Formula & Symmetry & System & Method & Result & measured \\
\hline
C12H10Cl2HgN2O4 & P-1 & at 0.5 GPa & PET-MAD-S 1.6+D3(BJ) (machine-learned potential) & atomic volume 11 Å3/atom & C12H10Cl2HgN2O4 (P-1) at ambient pressure: volume 11.63 Å³/atom (298 K, diffraction) \\
FeCo5Al4 & P4/mmm & at 20 GPa & PBEsol+SOC & average DOS within approximately ±0.2 eV of the Fermi level 0.449 states/eV per atom; largest local magnetic moment (spin contribution) 2.651 μB; maximum absolute m_orb over all atomic sites 0.045 μB & - \\